Formula; Symmetry; Case; Theory; Remark; Result; experiment
Al₃GaN₄; No. 38; -1.5% biaxial strain in the (001) plane, other dimensions held; HLE17; -; calculated smallest direct gap 4.084 eV; Al0.75Ga0.25N (alloy, wurtzite, P63mc): band gap 5.25 eV (film, 300 K, deep-UV photoluminescence)
Sc₂O₃; No. 148; -; r2SCANh; -; calculated smallest direct gap 5.615 eV; Sc2O3 (Ia-3): band gap 6.0 eV (approximate)
MgRbSb; No. 129; at 0.5 GPa; TASK; -; calculated smallest direct gap 2.621 eV; -
BeHg2Zn2Se5; I-4m2; -; HSEsol; -; "calculated smallest direct gap 1.345 eV; hole effective mass (harmonic mean over directions) 0.225 m₀"; -
TiMgF₆; No. 148; -; DFT (PBEsol); doubtful: this method may have relaxed the cell to another structure than the given one; calculated smallest direct gap 4.721 eV; -
Al₄Se₃S₃; No. 8; -; PBEsol+D3(BJ); -; calculated smallest direct gap 1.569 eV; -
B₃PAsSb; No. 8; -; evGW0@r2SCAN; -; calculated smallest direct gap 1.706 eV; -
Cd₃PbS₂Te₂; No. 156; on the lattice of HgCd3S2Te2; HSE12s; -; calculated smallest direct gap 1.472 eV; -
NbLaS₄; No. 88; -; r2SCAN0; -; calculated smallest direct gap 3.062 eV; -
MgO; -; +3.6% biaxial strain in the (110) plane, other dimensions held; DFT-LDA; -; calculated smallest direct gap 4.207 eV; unstrained MgO (Fm-3m): band gap 7.7 eV (approximate)
Zn₃RbCs₂H₉; No. 166; -; HSE06 hybrid DFT; -; calculated smallest direct gap 1.900 eV; -
MgHgS2; P3m1; -; HSE06 hybrid DFT; -; calculated smallest direct gap 1.510 eV; -
spinel In₂CdO₄; No. 227; +2% biaxial strain in the (110) plane, other dimensions held; r2SCAN meta-GGA; -; calculated smallest direct gap 1.441 eV; -
Ba3V2O8; R-3m; at 4 GPa; HSE06 hybrid DFT; -; calculated smallest direct gap 5.616 eV; Ba3V2O8 (rhombohedral, R-3m) at ambient pressure: optical gap 4.0 eV (fundamental absorption boundary, optical absorption)
BaCaS2; P63/mmc; -; DFT (PBEsol); -; calculated smallest direct gap 2.521 eV; -
Al2InGa2As5; Cm; -; DD-PBE0; -; calculated smallest direct gap 1.232 eV; -
Al₃AsSb₂; No. 156; -2.4% biaxial strain in the (0001) plane, other dimensions held; HSE06 hybrid DFT; -; calculated smallest direct gap 1.277 eV; -
Hf₄S₅Te₃; No. 6; +0.8% uniaxial strain along [100]; HISS+SOC; doubtful; calculated smallest direct gap 0.577 eV; -
Cs3RbAu2P2; Pm; -; HSE06 hybrid DFT; -; calculated smallest direct gap 1.428 eV; -
CdAl2Te4; P-42m; -; HSE06 hybrid DFT; -; calculated smallest direct gap 2.236 eV; -
AlInZnSeTe₃; No. 1; -; HSE06 hybrid DFT; -; calculated smallest direct gap 2.097 eV; -
α-SnS; -; -0.75% uniaxial strain along [010]; HSE06 hybrid DFT; -; "calculated smallest direct gap 1.681 eV; energy difference ΔE with respect to the unstrained lattice 0.208 meV atom⁻¹; uniaxial normal stress (compression negative) -0.355 GPa"; unstrained SnS (orthorhombic, Pnma): smallest direct gap 1.3 eV (approximate)
Rb2KBr3; P-3m1; -; HLE16; -; calculated smallest direct gap 6.407 eV; -
AgCuIn2S4; I-4; -; r2SCAN+D4; -; calculated smallest direct gap 0.473 eV; -
Hf3Se3S2Te; P1; -; HSE06 hybrid DFT; -; calculated smallest direct gap 1.785 eV; -
LiCsGeF₆; No. 149; -; r2SCAN+D3(BJ); -; calculated smallest direct gap 7.167 eV; -
ZrHfS₃Se; No. 6; +2% uniaxial strain along [001], other dimensions held; DSH; -; calculated smallest direct gap 1.956 eV; -
Si₇C; No. 121; -; GFN1-xTB (tight binding); -; calculated smallest direct gap 0.566 eV; -
InAgTe₂; No. 122; -2.4% biaxial strain in the (100) plane, other dimensions held; HSE06 hybrid DFT; -; "calculated smallest direct gap 1.082 eV; energy difference ΔE with respect to the unstrained lattice 11.30 meV atom⁻¹; average in-plane stress (σ_xx + σ_yy)/2 (tensile > 0) -2.329 GPa"; unstrained InAgTe2 (I-42d): smallest direct gap 1.12 eV (300 K, absorption)
SnGe₃Si₆; No. 160; +2.4% biaxial strain in the (0001) plane, other dimensions held; GFN1-xTB (tight binding); doubtful: the gap is so narrow that the bands may be crossed or inverted; calculated smallest direct gap 0.040 eV; -
Zn4Mg2Se4TeS; Cm; -; HSE06 hybrid DFT; -; calculated smallest direct gap 1.837 eV; -
Hg4MgS4Te; Imm2; -; HSE06 hybrid DFT; -; calculated smallest direct gap 0.360 eV; -